Compound, Symmetry, System, Functional, Remark, Mean atomic volume [Å³/atom], measured
hexagonal TaWTe4, "P-6m2, no. 187", -, rev-vdW-DF2, -, 26, -
tetragonal LaYAl2O6, "I-42m, no. 121", [001] axis strained uniaxially by -1.5%, MACE-MPA-0 (machine-learned potential), -, 11, -
orthorhombic Cu2NiSn, "Amm2, no. 38", [100] axis strained uniaxially by +2.25%, DFT (PBEsol), -, 13, unstrained Cu2NiSn (Fm-3m): volume = 13.26 Å³/atom (diffraction)
orthorhombic ScCoSi, "Pnma, no. 62", -, DFT (PBE), -, 15, -
tetragonal tin(IV) oxide, "I4/m, no. 87", -, DFT (PBEsol), -, 15, SnO2 (P42/mnm): volume = 11.91 Å³/atom (diffraction)
tetragonal zirconium(IV) oxide, -, -, r2SCAN+SOC, -, 11, volume = 11.13 Å³/atom (diffraction)
Pb2WMoO8, I-4, -1.5% biaxial strain in the (100) plane, DFT (PBE), -, 15, -
SiPCl, P1, -, PBE+D3(BJ), doubtful: it relaxed to a cell whose proportions differ from the given one's by over 8%, 25, -
cubic CuZr, "Pm-3m, no. 221", [110] axis strained uniaxially by -0.8%, EAM (force field), -, 17, -
2H-germanium, -, (0001)-plane biaxial strain: +0.75%, Tersoff (force field), -, 23, "unstrained Ge (Fd-3m): volume = 22.64 Å³/atom (298 K, diffraction)"
orthorhombic AuAlSSe, "Pmn21, no. 31", -, DFT (PBEsol), -, 19, -
orthorhombic ordered PbHf0.5Ti0.5O3, "Pmm2, no. 25", [010] axis strained uniaxially by +0.75%, DFT (PBE), -, 14, -
B8 aluminum monophosphide, -, (0001)-plane biaxial strain: +0.5%, DFT (PBEsol), -, 16, -
tetragonal KCu2Se2, "I4/mmm, no. 139", external pressure of 1.5 GPa, PET-OMat-S (machine-learned potential), -, 21, KCu2Se2 (Fmmm) at ambient pressure: volume = 21.91 Å³/atom (diffraction)
tetragonal CoAu3AgCd3, "P4mm, no. 99", -, DFT (PBE), -, 18, -
Al5PAs4, I-4, -1.5% biaxial strain in the (001) plane, DFT (PBE), -, 23, -
orthorhombic Y2Mg3Ag5, "Amm2, no. 38", -, optB88-vdW, -, 22, -
CoAgCu, P3m1, -, EAM (force field), not the ground state, 14, -
trigonal ordered HfS1.2Se0.8, "P3m1, no. 156", -, PBE+D3(BJ), -, 23, -
HgZnTe2, R3m, -, PBE+D3(BJ), -, 32, -
Al3As2Sb, C2221, -, SevenNet-l3i5 (machine-learned potential), -, 26, -
CdSnO3, C2/m, +2% biaxial strain in the (001) plane, MACE-MPA-0 (machine-learned potential), -, 15, -
monoclinic HfTi2TaSi8, "Pm, no. 6", external pressure of 8 GPa, DFT (PBEsol), -, 14, -
rhombohedral ordered GaP0.5Sb0.5, "R3m, no. 160", -, PET-MAD-S 1.6 (machine-learned potential), -, 24, -
trigonal Na2PdC2, "P-3m1, no. 164", external pressure of 5 GPa, DFT (PBEsol), -, 16, -
tetragonal KGeI2Br, "P4/mmm, no. 123", -, DFT (PBEsol), doubtful, 37, -
hexagonal Y3Cu2, "P63/m, no. 176", -, DFT (PBEsol), -, 23, -
monoclinic ordered Hf0.6Zr0.4N, "C2/m, no. 12", [100] axis strained uniaxially by -1%, DFT (r2SCAN), -, 12, -
Al2O3, Cmc21, -, rSCAN, -, 13, Al2O3 (R-3c): volume = 8.50 Å³/atom (diffraction)
orthorhombic InAlO3, "Imma, no. 74", -, MACE-MPA-0 (machine-learned potential), -, 10, -
monoclinic ordered Si0.5Ge0.25Sn0.25, "Cm, no. 8", (001)-plane biaxial strain: -1%, DFT (PBEsol), -, 24, -
orthorhombic NaInSnO4, "Pmc21, no. 26", -, DFT (PBE), -, 13, -